First-principles data

DFT (r2SCAN) gives Cu4Au3Ga4 (P1) a resistivity × MFP, worst axis of 18.1 ×10⁻¹⁶ Ω m². Experimentally, Ba2LaBiO6 (C2/m) has a band gap of 1.6 eV (optical absorption). Experimentally, Ba2LaBiO6 (monoclinic double perovskite, C2/m) has an optical gap of 1.77 eV (powder, diffuse reflectance). hybrid DFT (HSE06) predicts that Ba2LaBiO6 (R-3) has a calculated smallest direct gap of 3.82 eV, a calculated electronic band gap E_g with SOC included of 3.59 eV and a calculated smallest same-k valence-to-conduction gap with SOC of 3.86 eV. DFT (r2SCAN) gives CaIrSn3 (I4mm) a bare intraband plasma frequency ħω_p of 3.77 eV, a smallest eigenvalue of the unscreened plasma frequency tensor of 3.35 eV, an energy of the lowest-lying plasmon of 13.72 eV, a localized surface plasmon resonance quality factor −ε_1/ε_2 at 633 nm of 0.01, a total solar absorptance of an opaque surface of 41 % and a visible light transmittance of a 10 nm film of 23 %. r2SCAN+rVV10 predicts that C13H11N3O3 (Pc) has a distance to the convex hull of 341 meV/atom, a cohesive energy per atom of 5.05 eV/atom and a D_calc of 1.53 g/cc. DFT (r2SCAN) predicts that CsSb(SO4)F2 (Pna2_1) has an atomic volume of 17 Å³/atom. DFT (r2SCAN) predicts that La2Ni4Sb3P (P-4m2) has an avg. Im ε_inter for λ from 800 to 2500 nm of 31. DFT (r2SCAN) predicts that Ta2Ru6B (Fm-3m) has a V_zz at the Ta nucleus of 0.00 ×10²¹ V/m², a V_zz at the Ru nucleus of -6.53 ×10²¹ V/m², an electric field gradient asymmetry η at the ruthenium nucleus of 0.00, an unsigned quadrupole coupling constant (QCC) of Ru of 72.6 MHz, a highest Ru NQR frequency of 21.8 MHz and a V_zz at the B nucleus of 0.00 ×10²¹ V/m². DFT (r2SCAN) predicts that Zr2Co3Ir (R-3m) (remark: metallic, and in good metals electrons carry most of the heat) has a Pugh ratio (K/G) of 2.36, a longitudinal sound velocity of 5.17 km/s, a transverse wave speed c_T of 2.69 km/s, a Debye velocity of 3.01 km/s, a T_Debye of 364 K and a minimum phonon thermal conductivity of 0.97 W m-1 K-1.